How well do first-principles methods describe C17H10FN3O2 (P-1)?

Volume
- calculated, rVV10: 9.671 Å³/atom
- calculated, r2SCAN+rVV10: 9.52 Å³/atom
- expt.: 10.26 Å³/atom (293 K, diffraction)